optB88-vdW gives CrNi3S4 (P-43m) a volume of 17.5 Å³/atom. DFT-HSE06 gives trigonal InGaN2 (P3m1) (-2% strain applied along the [0001] axis) a volume of 13.3 Å³/atom. DFT (LDA) predicts that rock-salt InP (Fm-3m) (-0.5% biaxial strain in the (110) plane) has a volume of 19.7 Å³/atom. When unstrained InP (F-43m) is measured, the volume is 25.03 Å³/atom (diffraction). DFT (LDA) gives AgRbK2OI2 (I4mm) a volume of 31.0 Å³/atom. DFT-HSE06 gives monoclinic Sc3HfZr2Ni6 (C2/m) a volume of 16.0 Å³/atom. DFT-PBEsol gives cubic Cs2NaHgF6 (Fm-3m) (P = 4 GPa) a volume of 16.5 Å³/atom. MACE-MPA-0+D3(BJ) (machine-learned potential) gives tetragonal ScHfTaO6 (P4_2nm) (+1.5% strain applied along the [100] axis) a volume of 12.2 Å³/atom. DFT-PBEsol predicts that Al6PAs2Sb3 (P3m1) (-0.75% biaxial strain in the (0001) plane) has a volume of 25.3 Å³/atom. PET-OMAD-S (machine-learned potential) gives BaClBr (Pnma) a volume of 32.4 Å³/atom. DFT-r2SCAN predicts that tetragonal V3NbRu2 (P4/mmm) has a volume of 14.1 Å³/atom. DFT-HSE06 gives BaAgP (P-6m2) a volume of 26.2 Å³/atom. Experiment gives BaAgP (P63/mmc) a volume of 25.76 Å³/atom (diffraction). DFT-HSE06 predicts that orthorhombic KNO3 (Pmmn) has a volume of 14.5 Å³/atom. Experiment gives KNO3 (R3m) a volume of 15.53 Å³/atom (298 K, diffraction). PBEsol+D3(BJ) predicts that AgBSe2 (I-42d) has a volume of 18.0 Å³/atom. DFT-HSE06 predicts that tetragonal MgY3GaSi (I4/mmm) has a volume of 23.7 Å³/atom. DFT-PBEsol gives trigonal PdAuCuSn2 (P3m1) a volume of 18.8 Å³/atom. DFT-r2SCAN gives V2Fe3Al (P4/mmm) a volume of 11.6 Å³/atom. DFT-PBEsol gives rhombohedral CdZn4Se4Te (R3m) a volume of 24.5 Å³/atom. CHGNet 0.3.0 (machine-learned potential) predicts that trigonal Nb2C (P-3m1) (-2.4% strain applied along the [0001] axis) has a volume of 14.4 Å³/atom. r²SCAN+rVV10 predicts that monoclinic HfS3 (P2_1/m) (-4.5% strain applied along the [010] axis) has a volume of 19.8 Å³/atom. HSEsol predicts that tetragonal Sr2Cr3As2O2 (I-4m2) has a volume of 16.4 Å³/atom. WC predicts that trigonal Al3NPAs (P3m1) (P = 8 GPa) has a volume of 16.3 Å³/atom. DFT-r2SCAN predicts that monoclinic CdPbSe2 (C2/m) has a volume of 26.2 Å³/atom. N12 predicts that Pd2PtAu (P4/mmm) has a volume of 15.5 Å³/atom. DFT-r2SCAN predicts that monoclinic RbKSb2S4 (C2) (under biaxial strain of -0.8% in the (001) plane) has a volume of 31.2 Å³/atom.